First-principles data

A (001)-oriented surface of Si (H-capped slab of thickness 9.5 Å) was studied in LDA, where its electron affinity equals 4.02 eV. A (0001) thin film of Ge3N4 (thickness ≈ 8 Å, As substituted for the outermost N) was studied in HSE06@PBE, where its calculated band gap equals 2.02 eV. Within r2SCAN, a neutral O vacancy (4-fold site) in Sr2ZrRuO6 (space group I4/m) (30-atom cell, from the pure elements) (remark: doubtful: it includes the strain energy of another functional's geometry) is found to have a defect formation energy of 4.79 eV. A (001)-oriented surface of rock-salt LaAs (space group Fm-3m, no. 225) (9.3 Å thick film) was studied in SevenNet-0 (machine-learned potential), where its surface energy equals 0.56 J/m2. When SiO2 (amorphous) is measured, the electron affinity is 0.9 eV (298 K). Within r2SCAN, a (100)-oriented surface of low cristobalite (SiO2) (5.0 Å thick film) is found to have an electron affinity of 2.27 eV. An atomically thin sheet of rhombohedral GeSb2Se2Te2 (space group R3m, no. 160) (2-layer-thick film) was studied in PBEsol (remark: doubtful), where its work function equals 5.74 eV. ScGaO3 (space group R3c) was studied in MACE-MPA-0 (machine-learned potential), where its energy of mixing from Sc2O3 and Ga2O3 in the R-3c structure equals 24.39 meV/atom. In the lab, As2Se3 (P21/c) shows a formation enthalpy of -86.11 kJ/mol, or -0.1785 eV/atom (powder, 298.15 K, fluorine combustion calorimetry). monoclinic As2Se3 (space group P21/c, no. 14) was studied in PBE+D3(BJ), where its energy of formation equals -0.09 eV/atom. The point defect Sb_Si (site 2 of 2) in monoclinic ordered Ge0.25Si0.75O2 (space group C2, no. 5) (1/6 substitution) was studied in HSE06@PBE, where its calculated widest gap near the Fermi level equals 2.784 eV, its calculated gap between filled and empty levels equals 1.826 eV, its net spin moment of the cell equals 1 μB and its largest spin moment on one atom equals 0.190 μB. The point defect Se_S^{0} (site 2 of 3) in trigonal Pb6S5Se (space group P-3m1, no. 164) (calculated in a cell of 36 atoms) was studied in HSE06@PBE, where its calculated widest gap near the Fermi level equals 0.593 eV and its calculated gap between filled and empty levels equals 0.593 eV. A (010)-oriented surface of monoclinic InGaAlP3 (space group Cm, no. 8) (6.0 Å thick film) was studied in MS2, where its ionization energy equals 5.69 eV. The point defect V_La^{0} (20-fold site) in monoclinic LaIr3 (space group C2/m, no. 12) (36-atom cell, Ir-rich growth conditions) was studied in PET-MAD-S 1.6 (machine-learned potential), where its defect formation energy equals 2.79 eV. Within LDA, trigonal TaMo3S5Se3 (space group P3m1, no. 156) (remark: doubtful: it includes the strain energy of another functional's geometry) is found to have an energy of formation of -0.97 eV/atom. Within LDA, tetragonal Ga2Al2P3N (space group I-42m, no. 121) is found to have a hole mass (harmonic mean over directions) of 0.556 m_e and an energy of mixing from GaAlP2 and GaAlN2 in the P-4m2 structure of 125.9 meV/atom. Within MACE-MPA-0 (machine-learned potential), the point defect In_Ir in tetragonal Ir2Pd (space group I4/mmm, no. 139) ((001)-oriented, in-plane biaxial strain of -0.8%, 1 of 18 sites doped) is found to have a substitution energy of -0.14 eV. Experimentally, HfN (Fm-3m) has a work function of 3.7 eV. A (001)-oriented surface of rock-salt HfN (space group Fm-3m, no. 225) (4.5 Å thick film) was studied in r²SCAN+SOC, where its work function equals 2.74 eV. Experiment gives bulk InSb (ZnS type, F-43m) a band gap of 0.17 eV (298 K). Within LDA, the (110) surface of zinc-blende InSb (space group F-43m) (6.9 Å film) (remark: doubtful: the gap is so narrow that the bands may be crossed or inverted) is found to have a calculated band gap of 0.03 eV. Within PBE, monoclinic Y4Ga3AlN8 (space group Pm, no. 6) is found to have a hole mass (harmonic mean over directions) of 1.796 m_e. monoclinic CsRbNa2H4O4 (space group Cm, no. 8) was studied in PBE (remark: doubtful: the cell and its end members may not have kept one structure), where its energy of mixing from RbNaH2O2 and CsNaH2O2 in the Pm structure equals 1.295 meV/atom. A (010)-oriented surface of monoclinic Ag2Ni3Sn2 (space group Cm, no. 8) (4.0 Å thick film) was studied in r2SCAN, where its surface energy equals 1.11 J/m2. Within PBEsol, a (11-20)-oriented surface of rhombohedral NaMoO2 (space group R-3m, no. 166) (5.6 Å thick film) is found to have an ionization energy of 2.08 eV. The point defect V_Cu^{0} in hexagonal Na2CuTiS4 (space group P-6m2, no. 187) (32-atom cell, chemical potentials of the pure elements) was studied in MACE-MPA-0 (machine-learned potential), where its defect formation energy equals 0.83 eV. Within PBE, the point defect Sn_Bi in a sheet of BiSbTe3 (1/4 substitution) is found to have a substitution energy of 0.32 eV. Within HSE06@PBE, the (11-20) surface of LaAgZnAs2 (space group P3m1) (6.4 Å film) is found to have an ionization energy of 4.10 eV. Within WC, tetragonal TaWO4 (space group P-421m, no. 113) (remark: doubtful: it includes the strain energy of another functional's geometry) is found to have an energy of formation of -2.30 eV/atom. Within PBEsol, Si3GeC2 (space group C2) is found to have a density of 3.735 g/cm³, a mean distance to the nearest neighbour of 1.929 Å, a mean distance from Ge to its 4 nearest neighbours of 2.218 Å and a mean distance from C to its 4 nearest neighbours of 1.941 Å. A (001)-oriented surface of cuprostibite (Cu2Sb) (6.1 Å thick film) was studied in PBE, where its work function equals 4.75 eV. tetragonal Li2HgI4 (space group P-42m, no. 111) was studied in PET-OMat-S (machine-learned potential), where its shear modulus (Hill average) equals 4.52 GPa, its Young's modulus (Hill average) equals 11.86 GPa, its elastic constant C11 equals 14.03 GPa, its elastic constant C12 equals 7.28 GPa, its elastic constant C13 equals 9.52 GPa and its elastic constant C33 equals 14.67 GPa. Within WC, Zn5SeTe4 (space group R3m) (remark: doubtful: it includes the strain energy of another functional's geometry) is found to have an energy of formation of -0.31 eV/atom. In2Ga2AlP5 (space group Cm) was studied in PBEsol, where its hole mass (harmonic mean over directions) equals 0.216 m_e. cubic Mg3Ag2Te4 (space group P-43m, no. 215) was studied in PBEsol, where its lattice constant a equals 6.479 Å. When bulk Au (Fm-3m) is measured, the band gap is 0 eV (a metal, no gap). Within PBEsol, the (111) surface of Au (space group Fm-3m) (14.1 Å film) is found to have a calculated band gap of 0.00 eV.